{"formula": "ordered AgAlS₀.₅Te₀.₅Se", "sg": "C2", "case": "-1% (001) biaxial strain", "xc": "DFT (r2SCAN)", "unit cell dimension a [Å]": 12.27, "b-axis lattice constant [Å]": 5.947, "cell parameter along the c axis [Å]": 6.123, "density [g/cm3]": 4.894, "average nearest-neighbor distance ⟨d_NN⟩ [Å]": 2.410, "minimum first-shell distance around Ag [Å]": 2.543}
{"formula": "Cr₂SrC₂", "sg": "I4/mmm", "case": "+1% (001) biaxial strain", "xc": "DFT (r2SCAN)", "unit cell dimension a [Å]": 3.713, "cell parameter along the c axis [Å]": 10.70, "density [g/cm3]": 4.857, "average nearest-neighbor distance ⟨d_NN⟩ [Å]": 2.254, "minimum first-shell distance around Sr [Å]": 3.253, "maximum first-shell bond length around strontium [Å]": 3.713}
{"formula": "InGaAl2O6", "sg": "R-3", "case": "+1% uniaxial strain along [0001]", "xc": "DFT (r2SCAN)", "unit cell dimension a [Å]": 5.074, "cell parameter along the c axis [Å]": 14.23, "density [g/cm3]": 5.253, "average nearest-neighbor distance ⟨d_NN⟩ [Å]": 1.903, "minimum first-shell distance around Al [Å]": 1.859, "maximum first-shell bond length around aluminum [Å]": 2.033}
{"formula": "ZnN₆", "sg": "C2", "case": "under uniaxial strain of +1% in the [100] direction", "xc": "DFT (r2SCAN)", "unit cell dimension a [Å]": 11.07, "b-axis lattice constant [Å]": 5.601, "density [g/cm3]": 2.511, "average nearest-neighbor distance ⟨d_NN⟩ [Å]": 1.279, "maximum first-shell bond length around nitrogen [Å]": 1.222, "mean strain normal to the load axis [%]": -0.377}
{"formula": "delafossite copper gallium oxide", "experimental value": "a = 2.98, c = 17.1 Å (delafossite), density 6.034 g/cm³ (X-ray)", "xc": "hybrid DFT (HSE06)", "unit cell dimension a [Å]": 2.980, "cell parameter along the c axis [Å]": 17.14, "density [g/cm3]": 6.247, "average nearest-neighbor distance ⟨d_NN⟩ [Å]": 1.888}
{"formula": "CsCl-type RuSc", "experimental value": "a = 3.203 Å (CsCl type), density 7.4 g/cm³ (B2)", "xc": "DFT (r2SCAN)", "unit cell dimension a [Å]": 3.199, "density [g/cm3]": 7.405, "average nearest-neighbor distance ⟨d_NN⟩ [Å]": 2.771, "average distance between Ru and its 8 nearest neighbours [Å]": 2.771}
{"formula": "CuAu₂", "sg": "I4/mmm", "xc": "DFT (r2SCAN)", "unit cell dimension a [Å]": 2.839, "cell parameter along the c axis [Å]": 11.59, "density [g/cm3]": 16.27, "average nearest-neighbor distance ⟨d_NN⟩ [Å]": 2.689}
{"formula": "In3Al2P5", "sg": "I-4m2", "case": "+2% biaxial strain in the (001) plane", "xc": "DFT (r2SCAN)", "unit cell dimension a [Å]": 4.131, "cell parameter along the c axis [Å]": 28.07, "density [g/cm3]": 3.836, "average nearest-neighbor distance ⟨d_NN⟩ [Å]": 2.483, "minimum first-shell distance around In [Å]": 2.549, "maximum first-shell bond length around indium [Å]": 2.558}
{"formula": "LaH₂Br", "sg": "R3̄m", "xc": "HSE06+D3", "unit cell dimension a [Å]": 4.020, "cell parameter along the c axis [Å]": 32.07, "density [g/cm3]": 4.902, "average nearest-neighbor distance ⟨d_NN⟩ [Å]": 2.523, "minimum first-shell distance around H [Å]": 2.332, "maximum first-shell bond length around hydrogen [Å]": 2.687}
{"formula": "Cs2AuI", "sg": "R3m", "xc": "hybrid DFT (HSE06)", "unit cell dimension a [Å]": 5.283, "cell parameter along the c axis [Å]": 27.58, "density [g/cm3]": 4.407, "average nearest-neighbor distance ⟨d_NN⟩ [Å]": 3.784}
{"formula": "Ba2ReH7", "sg": "Cm", "xc": "DFT (r2SCAN)", "unit cell dimension a [Å]": 8.097, "b-axis lattice constant [Å]": 8.696, "cell parameter along the c axis [Å]": 5.758, "density [g/cm3]": 5.382, "average nearest-neighbor distance ⟨d_NN⟩ [Å]": 1.896, "angle β between the conventional lattice vectors a and c [degrees]": 134.6}
{"formula": "InPd", "sg": "Pm3̄m", "experimental value": "a = 3.25 Å (B2)", "xc": "DFT (r2SCAN)", "unit cell dimension a [Å]": 3.272, "density [g/cm3]": 10.49, "average nearest-neighbor distance ⟨d_NN⟩ [Å]": 2.833, "average distance between Pd and its 8 nearest neighbours [Å]": 2.833}
{"formula": "MgZn2In2Se6", "sg": "P1", "case": "+1% biaxial strain in the (100) plane", "xc": "hybrid DFT (HSE06)", "unit cell dimension a [Å]": 7.109, "b-axis lattice constant [Å]": 7.194, "cell parameter along the c axis [Å]": 7.910, "density [g/cm3]": 4.777, "average nearest-neighbor distance ⟨d_NN⟩ [Å]": 2.506, "minimum first-shell distance around Zn [Å]": 2.397}
{"formula": "ordered Cd₀.₄Zn₀.₆S₀.₄Se₀.₆", "sg": "Imm2", "case": "under uniaxial strain of -1.5% in the [010] direction", "xc": "DFT (r2SCAN)", "unit cell dimension a [Å]": 4.029, "b-axis lattice constant [Å]": 3.988, "cell parameter along the c axis [Å]": 29.27, "density [g/cm3]": 5.098, "average nearest-neighbor distance ⟨d_NN⟩ [Å]": 2.459, "minimum first-shell distance around S [Å]": 2.365}
{"formula": "Si₄CGe₃", "sg": "Amm2", "xc": "DFT (r2SCAN)", "unit cell dimension a [Å]": 3.745, "b-axis lattice constant [Å]": 7.441, "cell parameter along the c axis [Å]": 10.59, "density [g/cm3]": 3.851, "average nearest-neighbor distance ⟨d_NN⟩ [Å]": 2.164}
{"formula": "InTlCl₃", "sg": "R3", "case": "-0.75% (0001) biaxial strain", "xc": "DFT (PBEsol)", "unit cell dimension a [Å]": 7.495, "cell parameter along the c axis [Å]": 19.19, "density [g/cm3]": 4.543, "average nearest-neighbor distance ⟨d_NN⟩ [Å]": 2.706, "minimum first-shell distance around Cl [Å]": 2.517, "maximum first-shell bond length around chlorine [Å]": 2.556}
{"formula": "InCdRbCl₆", "sg": "P312", "xc": "DFT (r2SCAN)", "unit cell dimension a [Å]": 6.712, "cell parameter along the c axis [Å]": 7.309, "density [g/cm3]": 3.060, "average nearest-neighbor distance ⟨d_NN⟩ [Å]": 2.633}
{"formula": "BiMgBaF", "sg": "P4/nmm", "experimental value": "a = 4.636, c = 9.86 Å (LaOAgS-type (1111) tetragonal, 293 K, powder XRD)", "xc": "DFT (r2SCAN)", "unit cell dimension a [Å]": 4.667, "cell parameter along the c axis [Å]": 9.898, "density [g/cm3]": 6.003, "average nearest-neighbor distance ⟨d_NN⟩ [Å]": 2.818}
{"formula": "Ag2ZnSiO4", "sg": "Pc", "case": "-1.5% biaxial strain in the (001) plane", "experimental value": "Ag2ZnSiO4 (Pc): a = 5.42 Å (powder X-ray diffraction, on the paper's own axes)", "xc": "hybrid DFT (HSE06)", "unit cell dimension a [Å]": 5.384, "b-axis lattice constant [Å]": 5.456, "cell parameter along the c axis [Å]": 8.876, "density [g/cm3]": 5.944, "average nearest-neighbor distance ⟨d_NN⟩ [Å]": 1.854, "minimum first-shell distance around O [Å]": 1.631}
{"formula": "Ir₃Fe", "sg": "Fmmm", "experimental value": "Ir3Fe (chengdeite, Pm-3m): density 19.3 g/cm³ (X-ray density)", "xc": "DFT (PBEsol)", "unit cell dimension a [Å]": 5.338, "b-axis lattice constant [Å]": 5.336, "cell parameter along the c axis [Å]": 7.521, "density [g/cm3]": 19.61, "average nearest-neighbor distance ⟨d_NN⟩ [Å]": 2.664, "average distance between Fe and its 12 nearest neighbours [Å]": 2.665}
{"formula": "FeCr₃Mo₂", "sg": "R3̄m", "case": "under uniaxial strain of -1.5% in the [112̄0] direction", "xc": "DFT (r2SCAN)", "unit cell dimension a [Å]": 4.697, "cell parameter along the c axis [Å]": 11.93, "density [g/cm3]": 8.918, "average nearest-neighbor distance ⟨d_NN⟩ [Å]": 2.474, "minimum first-shell distance around Mo [Å]": 2.736, "maximum first-shell bond length around molybdenum [Å]": 2.949}
{"formula": "6H-Ta₂SrBa₃O₉", "experimental value": "a = 6.078, c = 15.336 Å (diffraction)", "xc": "DFT (r2SCAN)", "unit cell dimension a [Å]": 6.084, "cell parameter along the c axis [Å]": 15.46, "density [g/cm3]": 6.737, "average nearest-neighbor distance ⟨d_NN⟩ [Å]": 2.142, "average distance between Ba and its 6 nearest neighbours [Å]": 2.809}
{"formula": "TiSiC₂", "sg": "P3m1", "case": "under uniaxial strain of -1% in the [0001] direction", "xc": "hybrid DFT (HSE06)", "unit cell dimension a [Å]": 3.237, "cell parameter along the c axis [Å]": 5.054, "density [g/cm3]": 3.620, "average nearest-neighbor distance ⟨d_NN⟩ [Å]": 1.908, "minimum first-shell distance around Ti [Å]": 1.960, "maximum first-shell bond length around titanium [Å]": 2.095}
{"formula": "CsNO2", "sg": "Amm2", "experimental value": "CsNO2 (cubic, Pm-3m): density 3.5 g/cm³", "xc": "DFT (r2SCAN)", "unit cell dimension a [Å]": 3.856, "b-axis lattice constant [Å]": 7.053, "cell parameter along the c axis [Å]": 6.009, "density [g/cm3]": 3.636, "average nearest-neighbor distance ⟨d_NN⟩ [Å]": 1.745}